Simulation summary

MnZnO2 in #187, (11-20) face, slab thickness = 3.6 Å by PBEsol (remark: not the ground state) -> density of states within about 0.2 eV of the Fermi energy 0.175 states/eV per atom, spin polarisation near the Fermi level 49.09 %, maximum spin magnetic moment on a single atom 4.221 μ_B
SrPt2 in #227, neutral Sr-site vacancy (V_Sr), Pt-rich case, periodic cell with 24 atoms by r2SCAN -> E_f -0.76 eV
CaMnFeAs2 in I-4m2 by SevenNet-l3i5 (machine-learned potential) (remark: doubtful: it relaxed to a cell whose proportions differ from the given one's by over 8%; without LO-TO splitting) -> highest phonon wavenumber at q = 0 (without LO–TO splitting) 245 1/cm
zinc-blende aluminum arsenide in #216 by r²SCAN+D3(BJ) -> computed VBM–CBM gap 1.78 eV [expt.: band gap = 2.16 eV (cubic, indirect)]
CoNiSi2 in #4, (100) face, slab thickness = 4.5 Å by PBE -> work function 4.73 eV
LaCoSi in #129, (100) face, slab thickness = 10.1 Å by PBE -> ⟨d_NN⟩ 2.478 Å, z_max − z_min of the slab's atomic positions 8.450 Å, minimum interatomic distance 2.256 Å
VTaSe4 in #187, neutral Se-site vacancy (v_Se) (next to 3 V), 24-atom supercell, elemental reference states by PBE (remark: doubtful: it includes the strain energy of another functional's geometry) -> E_f 1.83 eV
zinc-blende gallium antimonide, (110) face, slab thickness = 8.6 Å by PBEsol -> VBM depth below vacuum 4.56 eV [expt.: ionisation energy = 4.76 eV (single crystal, (110) face, photoelectric threshold)]
Ga3Al3As3Sb2P in #157 by r2SCAN -> computed VBM–CBM gap 1.24 eV
hcp scandium in #194, (10-10) face, slab thickness = 11.5 Å by LDA (remark: doubtful: it includes the strain energy of another functional's geometry) -> surface formation energy 1.33 J/m²
CdZn3O4 in #156, neutral Cd-site vacancy (V_Cd) (site 2 of 2), 48-atom supercell, elemental reference states by PBE -> E_f 4.33 eV
NiAs-type magnesium telluride by r2SCAN -> computed VBM–CBM gap 1.40 eV [expt.: MgTe (F-43m): band gap = 3.6 eV]
rock-salt sodium iodide by PBEsol -> enthalpy of formation -1.41 eV per atom [expt.: formation enthalpy = -288 kJ/mol (298 K)]
InAlPSb in #160, neutral Al-site vacancy (V_Al), 28-atom supercell, elemental reference states by r2SCAN (remark: doubtful) -> E_f 3.26 eV
Al5InN6 in #10, neutral Al-site vacancy (V_Al) (site 2 of 3), 24-atom supercell, elemental reference states by LDA (remark: doubtful: it includes the strain energy of another functional's geometry) -> E_f 7.40 eV
Zr2NbMoC4 in #12 by r2SCAN (remark: doubtful: it includes the strain energy of another functional's geometry) -> enthalpy of formation -0.72 eV per atom
Pb3Si2GeCl18 in #155 by MACE-MPA-0+D3(BJ) (machine-learned potential) -> ω_max(Γ) of the simulation cell 373.7 1/cm
GaAl2As2P in #8, (010) face, slab thickness = 8.0 Å by PBE -> surface formation energy 0.71 J/m²
Zr2InC MAX phase, (10-10) face, slab thickness = 14.4 Å by PBEsol -> ⟨d_NN⟩ 2.464 Å, z_max − z_min of the slab's atomic positions 13.16 Å, minimum interatomic distance 2.179 Å
CdZn4Se5 in #119, (100) face, slab thickness = 6.2 Å by MACE-MPA-0+D3(BJ) (machine-learned potential) -> surface formation energy 0.55 J/m²
Hf2NbN3 in #71 by PBEsol -> volume per atom 11.1 Å3/atom
TaNbCN in #174 by PET-OMat-S (machine-learned potential) -> elastic modulus C44 152.0 GPa, ν_H 0.273
Al2PAs in R3m, neutral P vacancy (site 2 of 2), 32-atom cell by PBE -> average outward breathing displacement of the defect's nearest neighbours -0.125 Å, largest displacement magnitude among host-lattice atoms 0.350 Å
Hf3W3C5 in #8, B on the C site (B_C) (site 3 of 3), doped with 6.67% boron by LDA -> density of states within about 0.4 eV of the Fermi energy 0.334 states/eV per atom